Cs3CuAu2Sb2 (C2/m) by r2SCAN meta-GGA => heat of formation -0.49 eV per atom
Ta2Os4BeSi (P4/mmm) by r2SCAN meta-GGA => volumetric mass density 17.00 g/cm³, energy above the convex hull of competing phases -40 meV per atom, cohesive energy (E_coh) 7.51 eV per atom, electronic DOS g(E_F) 0.04 per eV per atom
LiMnO2 (Pnma) by r2SCAN+U => calculated energy band gap 1.95 eV
K2BiAs (P2_12_12_1) by r2SCAN+rVV10 => elastic shear modulus 9 GPa, E 22 GPa
HgCdO2 (C2/m) by r2SCANh => calculated lowest direct bandgap 1.79 eV, volumetric mass density 8.90 g/cm³, energy above the convex hull of competing phases -17 meV per atom
UPdGe (Pnma) by r2SCAN meta-GGA => heat of formation -0.66 eV per atom
Sn(SCN)2 (P-1) by r2SCAN+rVV10 => calculated lowest direct bandgap 2.70 eV [experimental value: optical gap 3.37 eV (powder, diffuse reflectance)]
Rh2MnSi (Pmma) by r2SCAN meta-GGA => magnetic moment per atom 0.00 Bohr magnetons per atom
BaMgBiF (P4/nmm) by HSE06 hybrid DFT => calculated energy band gap 1.50 eV [experimental value: band gap 0.9 eV (LaOAgS-type (1111) tetragonal, powder, diffuse reflectance)]
FeMoO(PO4) (C2/c) by r2SCAN+U => maximum atomic magnetic moment μ_max 3.47 Bohr magnetons, saturation magnetic polarisation J_s 0.00 T, energy by which FM order is favored over the best competing order -29 meV per magnetic atom
ScMgB (P6_3/mmc) by r2SCAN meta-GGA => magnetic moment per atom 0.12 Bohr magnetons per atom
Rb2Te (P6_3/m) by r2SCAN+rVV10 => atomic volume 52.2 Å^3/atom
Hf2Ni2PbBi (I-42d) by r2SCAN meta-GGA => calculated energy band gap 0.00 eV
NaCaAsO4 (Pnma) by G0W0@r2SCAN => calculated E_g,dir − E_g (G0W0, no excitonic effects) 0.00 eV
KCo2SeS (I4mm) by r2SCAN meta-GGA => heat of formation -0.67 eV per atom
Nb3Br7 (I4/mmm) by r2SCAN+D4 => heat of formation -1.06 eV per atom
Mn3O2(PO4)2 (P-1) by r2SCAN+U => volumetric mass density 3.92 g/cm³
FeWCl6 (Cc) by r2SCAN+U+rVV10 => calculated lowest direct bandgap 1.27 eV
FeNbI6 (P-31m) by r2SCAN+U+rVV10 => atomic volume 36.4 Å^3/atom
HfSn(PO4)2 (C2), no spin by DFT (PBE) => atomic volume 16.4 Å^3/atom
Na5TlS4 (P21212) by r2SCAN meta-GGA => volumetric mass density 3.01 g/cm³, energy above the convex hull of competing phases 29 meV per atom, cohesive energy (E_coh) 2.98 eV per atom
Sr2MnReO6 (I4/mmm) by r2SCAN meta-GGA => maximum atomic magnetic moment μ_max 3.52 Bohr magnetons, saturation magnetic polarisation J_s 0.28 T, abs(P(E_F)) 60 %, energy by which FM order is favored over the best competing order 16 meV per magnetic atom [experimental value: Sr2MnReO6 (double perovskite, P21/c): saturation moment per atom 0.28 μB (4.2 K, at 5 T)]
YNi3P2 (P6/mmm) by r2SCAN meta-GGA => magnetic moment per atom 0.00 Bohr magnetons per atom
K2CdO2 (Pbcn) by DFT (PBE) => volumetric mass density 3.71 g/cm³, energy above the convex hull of competing phases -32 meV per atom, cohesive energy (E_coh) 2.89 eV per atom